Calculated properties

Calculations on the (11-20) surface of CoAg (P-6m2) (6.8 Å film) with DFT (LDA) yield a calculated energy gap of 0.00 eV.

Calculations on GeN<sub>4</sub>O<sub>2</sub>Si<sub>3</sub> (No. 1) with B3LYP yield a calculated energy gap of 6.16 eV.

Calculations on yttrium orthoniobate (No. 13) with HSE06@PBE yield a calculated energy gap of 5.37 eV. When YNbO4 (monoclinic fergusonite, C2/c) is measured, the band gap is 4.55 eV (powder, UV-vis diffuse reflectance).

Calculations on Zn3CdHg2S6 (P1) with DFT-r2SCAN yield a calculated energy gap of 1.34 eV.

Calculations on the Al<sub>2</sub>GaP<sub>3</sub>(010) surface (No. 44) (t<sub>film</sub> = 11.6 Å) with HSE06@PBE yield a calculated energy gap of 1.93 eV.

Calculations on a nanosheet of 2H-gallium monosulfide (1L) with revPBE+D3 yield a calculated energy gap of 2.59 eV. When GaS (hexagonal layered, P63/mmc) is measured, the optical gap is 3.02 eV (few layers, film, 2 layers, UV-visible absorption spectroscopy).

Calculations on the (100) surface of Pb3Cd2Te5 (C2/m) (12.8 Å film) with DFT-PBEsol yield a calculated energy gap of 0.65 eV.

With DFT-HSE06, we obtain for Cl<sub>4</sub>MnNa<sub>2</sub> (No. 55) a calculated energy gap of 4.93 eV.

Calculations on the (110) surface of chalcopyrite ZnSnP2 (I-42d) (8.0 Å film) with PBE0@PBE yield a calculated energy gap of 1.99 eV. Experiment gives ZnSnP2 (chalcopyrite, I-42d) a band gap of 1.45 eV (300 K, direct, undoped).

With PBEsol+D3(BJ), we obtain for the AlAsGa<sub>2</sub>Sb<sub>2</sub>(100) surface (No. 44) (t<sub>film</sub> = 4.3 Å) a calculated energy gap of 0.81 eV.

Calculations on hafnium(IV) silicate (No. 109) with PBE0@PBE yield a calculated energy gap of 6.02 eV. Experiment gives HfSiO4 (amorphous) a band gap of 6.0 eV.

Calculations on BrPZn<sub>2</sub> (No. 156) with PBEsol+D3(BJ) (remark: doubtful: so small a gap may close between the k-points) yield a calculated energy gap of 0.03 eV.

Calculations on H<sub>6</sub>Na<sub>2</sub>Pt (No. 225) with DFT-PBEsol yield a calculated energy gap of 3.33 eV.

Calculations on the ordered Sc<sub>0.5</sub>Al<sub>0.5</sub>N(110) surface (No. 123) (t<sub>film</sub> = 6.4 Å) with DFT-PBEsol yield a calculated energy gap of 1.30 eV.

With DFT-HSE06, we obtain for a nanosheet of tungstenite (tungsten(IV) sulfide) (No. 194) (thickness of 3 layers) a calculated energy gap of 1.83 eV. As measured, WS2 (monolayer, P63/mmc) has a band gap of 2.41 eV (monolayer, 20 K, reflectance contrast spectroscopy).

With PBE0@PBE, we obtain for Cs2Pt3S2Se2 (Fmm2) a calculated energy gap of 3.12 eV.

With HSE06@PBE, we obtain for cadmium metastannate (No. 12) a calculated energy gap of 2.07 eV. Experiment gives CdSnO3 (Pnma) an optical gap of 3.0 eV (at an unstated temperature).

Calculations on ZnSiO3 (R32) with HSE06@PBE yield a calculated energy gap of 4.92 eV.

Calculations on BaIrO<sub>4</sub>Sr (No. 107) with SCAN yield a calculated energy gap of 0.00 eV.

With HSE06@PBE, we obtain for ordered In<sub>0.75</sub>Ga<sub>0.25</sub>Se (No. 8) a calculated energy gap of 0.87 eV.

With PBEsol+D3(BJ), we obtain for ordered Sr<sub>0.5</sub>Ca<sub>0.5</sub>Mg<sub>2</sub> (No. 186) a calculated energy gap of 0.00 eV.

Calculations on a nanosheet of diantimony trisulfide (No. 12) (thickness of 2 layers) with PBEsol+D3(BJ) yield a calculated energy gap of 0.91 eV. Experiment gives bulk Sb2S3 (antimonite, Pnma) a band gap of 1.7 eV.

Calculations on Ge<sub>2</sub>N<sub>4</sub>Si (No. 11) with HSE06@PBE yield a calculated energy gap of 4.41 eV.

Calculations on the CrSb<sub>2</sub>Ti(10-10) surface (No. 164) (t<sub>film</sub> = 14.0 Å) with DFT-PBEsol yield a calculated energy gap of 0.00 eV.

With DFT-r2SCAN, we obtain for the (10-10) surface of hexagonal diamond Sn (P63/mmc) (12.0 Å film, hydrogen-capped) a calculated energy gap of 0.56 eV. As measured, bulk Sn (Fd-3m) has a band gap of 0 eV (at an unstated temperature).

Calculations on zinc-blende gallium mononitride with PBE0@PBE yield a calculated energy gap of 3.37 eV. Experiment gives it a band gap of 3.3 eV (zincblende, extrapolated to 0 K).

With DFT-HSE06, we obtain for a (101)-cut slab of lithium magnesium nitride (thickness of about 12 Å, with substitution of the outermost Li by Ag) a calculated energy gap of 1.00 eV.

Calculations on the (311) surface of W (Im-3m) (6.7 Å film) with revPBE yield a calculated energy gap of 0.00 eV. In the lab, bulk W (Im-3m) shows a band gap of 0 eV (a metal, no gap).

With HSE06@PBE, we obtain for a nanosheet of ordered GaSe<sub>0.5</sub>S<sub>0.5</sub> (No. 156) (thickness of 3 layers) a calculated energy gap of 2.12 eV.

With DFT-PBEsol, we obtain for the (100) surface of ZrO2 (P42/nmc) (9.1 Å film) a calculated energy gap of 2.86 eV. Experiment gives bulk ZrO2 (tetragonal, P42/nmc) a band gap of 5.8 eV.

With DFT (LDA), we obtain for the CGeSi<sub>2</sub>(11-20) surface (No. 156) (t<sub>film</sub> = 3.4 Å) a calculated energy gap of 0.60 eV.

Calculations on Cl<sub>12</sub>Cs<sub>3</sub>Sn<sub>2</sub>Tl (No. 115) with HSEsol yield a calculated energy gap of 3.89 eV.